Calculated properties

At the r2SCAN+U level, a (001) slab of manganese(II) tetrafluoroborate in #62 shows an E_surf of 0.20 J/m^2.
At the diffusion Monte Carlo on cohesion (with LDA's fixed nodes) level, lithium calcium phosphate in #169 shows a diffusion Monte Carlo cohesive energy of 5.51 eV per atom.
According to DFT (r2SCAN), NdTh₈ in #139 has a B_0 of 53 GPa.
According to DFT (r2SCAN), a (130) slab of CaNi₂O₄ in #63 has a vacuum work function of 4.19 eV.
According to BEEF-vdW, CeFeCo in #74 (compare: mixture) has a BEEF-vdW formation energy of -0.145 eV per atom, a BEEF-vdW ensemble spread in E_form of 0.039 eV per atom, an ensemble error estimate for the energy with respect to the mixture of competing phases of 30 meV per atom and an ensemble fraction with E < E(competing-phase mixture) of 94 %.
At the DFT (r2SCAN) level, a (331) slab of Heusler Rh₂MnPb shows a vacuum work function of 4.18 eV.
At the DFT (r2SCAN) level, Nb2Mn3Ni in P63/mmc shows a magnetic moment of 0.00 μB per atom.
At the hybrid DFT (HSE06) level, AgP2 in P21/c shows a theoretical direct gap E_g^dir of 1.36 eV and a theoretical band gap with SOC of 1.23 eV.
At the DFT (r2SCAN) level, a (0001) slab of NaAlPH in #186 shows an E_surf of 0.51 J/m^2.
According to the RPA on the volume (on r2SCAN's orbitals), Al₁₁O₁₅N in #1 has a RPA atomic volume of 9.29 Å³ per atom.
According to DFT (r2SCAN), TiVC in #122 has a modulus of elasticity in shear of 113 GPa and an elastic modulus of 288 GPa.
According to DFT (r2SCAN), MnPd5Zn2 in I4/mmm has a formation energy from the elements of -0.51 eV per atom.
At the DFT (r2SCAN) level, SnV₂O₆ in #162 shows a density ρ of 5.62 g/cc, an E_hull (compound itself excluded from the hull) of 52 meV per atom, a cohesive energy of the solid of 5.62 eV per atom and a DOS at the Fermi level of 0.05 per eV per atom.
At the r2SCAN+rVV10 level, Cd₄TeS₃ in #31 shows a magnetic moment of 0.00 μB per atom.
According to r2SCAN+rVV10, AsSe₂ in #5 has a density ρ of 4.87 g/cc, an E_hull (compound itself excluded from the hull) of 15 meV per atom and a cohesive energy of the solid of 2.92 eV per atom.
At the diffusion Monte Carlo on cohesion (with LDA's fixed nodes) level, LiSrP in #194 shows a diffusion Monte Carlo cohesive energy of 3.39 eV per atom.
At the r2SCAN+rVV10 level, lead polonide in #225 shows a density ρ of 9.54 g/cc, an E_hull (compound itself excluded from the hull) of -143 meV per atom and a cohesive energy of the solid of 3.11 eV per atom. In experiments on it, the density is 9.6 g/cm³ (halite).
At the GLLB-SC level, CsK₂Ag₃As₂ in #166 shows a theoretical offset of the lowest direct bandgap above the fundamental bandgap with the GLLB-SC functional of 0.00 eV.
According to DFT (r2SCAN), a (105) slab of BaCr₂As₂ in #139 has an E_surf of 0.84 J/m^2.
At the DFT (r2SCAN) level, pyrochlore yttrium ruthenate shows a modulus of elasticity in shear of 97 GPa and an elastic modulus of 251 GPa.
According to diffusion Monte Carlo on cohesion (with LDA's fixed nodes), Y₃NTe₃ in #14 has a diffusion Monte Carlo cohesive energy of 5.42 eV per atom.
At the r2SCAN+U level, Na₂Ni₃O₅ in #2 shows a B_0 of 144 GPa.
According to r2SCAN+rVV10, CaCuSF in #129 has a density ρ of 4.34 g/cc, an E_hull (compound itself excluded from the hull) of -5 meV per atom and a cohesive energy of the solid of 4.90 eV per atom.
At the the RPA on the volume (on r2SCAN's orbitals) level, KMgPO4·6H2O in Pmn21 shows a RPA atomic volume of 9.35 Å³ per atom. In the lab, it shows a volume of 9.47 Å³/atom (diffraction).
According to DFT (r2SCAN), Li2MgGeO4 in Pmn21 has a magnetic moment of 0.00 μB per atom.
At the DFT (r2SCAN) level, CaGa in #63 shows a magnetic moment of 0.00 μB per atom.
At the DFT (r2SCAN) level, Mn2FeSbO6 in P21/c shows a maximum local magnetic moment of 4.10 Bohr magnetons, a saturation magnetisation μ_0M_s of 0.54 T and an energy by which FM order is favored over the best competing order of -78 meV per magnetic atom. Experimentally, Mn2FeSbO6 (ilmenite-type, Fe/Sb disordered, R-3) has a saturation moment per atom of 0.435 μB (ceramic, 10 K, SQUID magnetometry).
At the DFT (r2SCAN) level, Fe₃Ni₂ in #123 shows a V/N of 11.3 Å³ per atom.
At the the RPA on formation and cohesion (on r2SCAN's orbitals) level, tantalum nitride in #189 shows a cohesive energy E_coh from ACFDT-RPA of 7.67 eV per atom and a random-phase-approximation (RPA) formation energy of -1.253 eV per atom. As measured, it has a cohesive energy of 7.8 eV per atom (hexagonal, atomization enthalpy at 298 K, thermochemical cycle). As measured, TaN (B35 type, P6/mmm) has a formation enthalpy of -59 kcal/mol (298 K).
At the hybrid DFT (HSE06) level, LiFeGeO₄ in #74 shows a formation energy from the elements of -1.85 eV per atom.
According to DFT (r2SCAN), Ti₅ON₄ in #71 has a formation energy from the elements of -2.08 eV per atom.
According to r2SCAN+DMFT at 600 K with a fixed double counting, Hf₂TiN in #71 (double counting: fixed, bands: r2scan, kelvin: 600) has a magnetic-ion PDOS normalized to the total DOS at the poorer DMFT gap edge (0 when the gap is absent or determined by a wide band) of 0.00 %.